According to DFT-PBEsol, zinc-blende CdS (#216) has a volume per atom of 24.7 A^3/atom. In the lab, it shows a volume of 24.81 Å³/atom (diffraction).

At the DFT-PBE level, L10 CuNi (remark: doubtful) shows a volume per atom of 11.4 A^3/atom.

At the DFT-PBE level, NaLuO2 (#141) shows a volume per atom of 12.7 A^3/atom.

According to DFT-PBEsol, Au2Ge (I41/amd) has a volume per atom of 19.1 A^3/atom.

At the PET-OMat-S (machine-learned potential) level, TaNbMo3 (#160) shows a volume per atom of 16.7 A^3/atom.

At the DFT (LDA) level, CaCo2S4 (#227) shows a volume per atom of 17.3 A^3/atom.

According to MACE-MPA-0 (machine-learned potential), LaYSb2 (#166) has a volume per atom of 32.5 A^3/atom.

According to PET-OMat-S (machine-learned potential), Sc2AlN3 (#63) has a volume per atom of 10.6 A^3/atom.

According to DFT-PBE, MgZnSiGeO6 (#146) has a volume per atom of 9.7 A^3/atom.

At the r2SCAN+rVV10 level, B31 NiSi shows a volume per atom of 11.8 A^3/atom. In experiments on NiSi (Pnma), the volume is 12.15 Å³/atom (diffraction).

At the rigid-ion Morse (force field) level, Sn3SiO8 (C2/m) shows a volume per atom of 11.0 A^3/atom.

At the DFT-r2SCAN level, AlBNSb (P3m1) shows a volume per atom of 14.5 A^3/atom.

According to rigid-ion Morse (force field), BaSrTiO4 (#107) has a volume per atom of 14.6 A^3/atom.

According to DFT-PBEsol, rock-salt PbSe (#225) has a volume per atom of 28.3 A^3/atom. In the lab, PbSe (Fm-3m) shows a volume of 28.67 Å³/atom (298 K, diffraction).

According to DFT-PBEsol, α-quartz SiO2 (#154) has a volume per atom of 12.9 A^3/atom. As measured, it has a volume of 12.62 Å³/atom (diffraction).

According to DFT-PBEsol, Ti2Zn3Rh3 (#69) has a volume per atom of 13.8 A^3/atom.